Simulation summary

* La2ZnPtO6 [C2/m]: r²SCAN lattice parameter a 9.776 angstrom, b 5.549 angstrom, unit-cell parameter c 5.687 angstrom
* KTlAu2Te2 [P-3m1], neutral Au vacancy, 24-atom cell: r²SCAN average outward movement of the atoms coordinating the defect site -0.088 angstrom, maximum atomic displacement in the host lattice 0.194 angstrom
* RuRh3Co2Al6 [P4/mmm]: r2SCAN+rVV10 N(E) within ~0.4 eV of E_F 0.290 states/eV per atom, spin polarization near E_F 14.87 %, maximum spin magnetic moment on a single atom 0.608 μ_B
* SrMnF6 [R-3m]: r2SCAN+rVV10 ΔE_f -3.39 eV per atom
* LaIr3Zn2 [P6/mmm], neutral point defect B_i, pure-element reservoirs, 36-atom supercell: r²SCAN formation enthalpy 0.08 eV
* Au2Cu3InSn6 [P-3m1], neutral point defect V_Sn (site 2 of 3), pure-element reservoirs, 36-atom supercell: HSE (remark: doubtful: it includes the strain energy of another functional's geometry) formation enthalpy 1.02 eV
* (001)-oriented Co2Pt2Cu3 surface [C2/m], film thickness 11.9 Å: HSE N(E) within ~0.2 eV of E_F 0.329 states/eV per atom, spin polarization near E_F -22.50 %, maximum spin magnetic moment on a single atom 2.390 μ_B
* MnCu2Zn6 [C2/m]: r²SCAN (remark: not the ground state) lattice parameter a 11.32 angstrom, b 3.780 angstrom, unit-cell parameter c 5.948 angstrom, crystal density 7.918 g/cm^3, mean distance to the closest neighbouring atom 2.611 angstrom, angle between the a and c axes of the conventional cell 108.8 deg
* Nb3Al2C [P4132]: r2SCAN+rVV10 V/N 14.8 A^3/atom
* Y4HfZrO10 [P-1], point defect F_O (site 4 of 5), 1 of 20 replaced: r²SCAN net spin magnetic moment per cell 1 μ_B, maximum spin magnetic moment on a single atom 0.185 μ_B
* yttrium orthovanadate [I4_1/amd]: HSE lattice parameter a 7.124 angstrom, unit-cell parameter c 6.262 angstrom [experimental value: a = 7.1, c = 6.28 Å (powder XRD)]
* KYbS2, (11-20) film, about 8 Å thick, with Rb for the outermost K: GGA-PBEsol (remark: 4f levels left out) N(E) within ~0.2 eV of E_F 3.119 states/eV per atom
* Y8Sn5Bi [I-4], neutral point defect V_Y (site 1 of 2), pure-element reservoirs, 28-atom supercell: r2SCAN+SOC (remark: doubtful: it includes the strain energy of another functional's geometry) formation enthalpy 2.06 eV
* BiSb5Se6Te3 [Cm]: MACE-MPA-0+D3(BJ) (machine-learned potential) lowest zone-centre optic mode frequency (negative when imaginary) 41.32 cm-1
* (100)-oriented TiV2Mn surface [Immm], film thickness 5.8 Å: GGA-PBEsol vacuum work function 3.70 eV
* (010)-oriented ScTi2N2 surface [Immm], film thickness 8.2 Å: r²SCAN vacuum work function 3.02 eV